LAK predicts that NaCrSi2O6 in C2/c has an incompressibility of 137 GPa. When it is measured, the bulk modulus is 134 GPa (with a fitted pressure derivative of 2.0, by high-pressure x-ray diffraction, on a single crystal).

r2SCANh predicts that K2ReH9 in P-62m has a cell parameter a of 9.504 angstrom and a c-axis length of 5.516 angstrom. As measured, K2ReH9 (P-62m) has a = 9.607, c = 5.508 Å (diffraction).

r2SCAN+rVV10 predicts that monazite samarium phosphate has a cell parameter a of 6.331 angstrom, a unit cell dimension b of 6.872 angstrom, a c-axis length of 8.027 angstrom and a unit cell parameter beta of 126.26 °. In the lab, SmPO4 (P21/c) shows b = 6.888 Å (diffraction, on the paper's own axes).

vdW-DF-cx gives rock-salt cerium nitride a magnetic moment of 0.00 μB per atom.